Q: What does r2SCAN+rVV10 give for NH4LuCl4 (C2/c)?
A: The volume per atom is 17.8 A^3/atom.

Q: What does r2SCAN+U give for K$_2$SrNi(NO$_2$)$_6$ (Fm$\bar{3}$)?
A: The volume per atom is 13.1 A^3/atom.
Measurements on it find a volume of 13.18 Å³/atom (diffraction).

Task: estimate the r2SCAN+rVV10 result for Tl$_2$InSn$_2$Cl$_7$ (Imm2).
Answer: volume per atom 33.5 A^3/atom

Task: estimate the r2SCAN+rVV10 result for C3H18N3Na3O9S3 (R-3).
Answer: volume per atom 10.6 A^3/atom

Task: estimate the r2SCAN+U result for LiMnP$_2$O$_7$ (C2).
Answer: volume per atom 10.6 A^3/atom
Experimentally, LiMnP2O7 (P21) has a volume of 11.58 Å³/atom (diffraction).

Task: estimate the r2SCAN+rVV10 result for C7H7KO6S (P-1).
Answer: volume per atom 10.4 A^3/atom
In experiments on it, the volume is 11.05 Å³/atom (293 K, diffraction).

Task: estimate the r2SCAN result for CsAgF$_3$ (I4/mmm).
Answer: volume per atom 17.6 A^3/atom
When CsAgF3 (I4/mcm) is measured, the volume is 17.94 Å³/atom (diffraction).

Q: What does r2SCAN give for GaNb$_4$Se$_4$S$_4$ (F$\bar{4}$3m)?
A: The volume per atom is 20.3 A^3/atom.

Task: estimate the r2SCAN+rVV10 result for Tl$_3$LaNp$_2$S$_6$ (C2/m).
Answer: volume per atom 27.6 A^3/atom

Task: estimate the r2SCAN result for Cs2CuF4 (Cmce).
Answer: volume per atom 19.5 A^3/atom

Q: What does r2SCAN+rVV10 give for Cs$_5$NaBr$_6$ (C2/m)?
A: The volume per atom is 43.0 A^3/atom.

Task: estimate the r2SCAN result for Sr2Pt4Ga3Bi (P-4m2).
Answer: volume per atom 21.1 A^3/atom

Task: estimate the r2SCAN result for PuSi (Pnma).
Answer: volume per atom 22.4 A^3/atom
When it is measured, the volume is 21.85 Å³/atom (diffraction).

Q: What does r2SCAN+rVV10 give for CsNp$_2$Se$_6$ (C2/m)?
A: The volume per atom is 30.9 A^3/atom.

Task: estimate the r2SCAN+U result for CaAgFeF$_6$ (P4$_2$nm).
Answer: volume per atom 14.7 A^3/atom

Task: estimate the r2SCAN+U result for Bi2InCrO6 (P21/c).
Answer: volume per atom 12.7 A^3/atom

Task: estimate the r2SCAN+rVV10 result for Rb$_2$Ca(SeO$_3$)$_2$ (R$\bar{3}$m).
Answer: volume per atom 22.7 A^3/atom

Task: estimate the r2SCAN result for Ba$_{12}$SrPd$_7$ (R$\bar{3}$).
Answer: volume per atom 43.8 A^3/atom

Q: What does r2SCAN+rVV10 give for C$_{21}$H$_{14}$N$_4$ (P$\bar{1}$)?
A: The volume per atom is 10.6 A^3/atom.

Q: What does r2SCAN+rVV10 give for La(NO$_3$)$_3$ (P2$_1$/c)?
A: The volume per atom is 13.6 A^3/atom.

Task: estimate the r2SCAN result for SrGe$_2$B$_2$O$_8$ (Pnma).
Answer: volume per atom 11.8 A^3/atom
When it is measured, the volume is 11.79 Å³/atom (293 K, diffraction).

Q: What does r2SCAN+U give for SrCoF$_6$ (R$\bar{3}$)?
A: The volume per atom is 13.7 A^3/atom.

Q: What does r2SCAN+U+rVV10 give for KPbFe$_2$Br$_8$ (C2/m)?
A: The volume per atom is 34.1 A^3/atom.

Task: estimate the r2SCAN+rVV10 result for Sr$_3$EuCl$_8$ (I4/mmm).
Answer: volume per atom 27.8 A^3/atom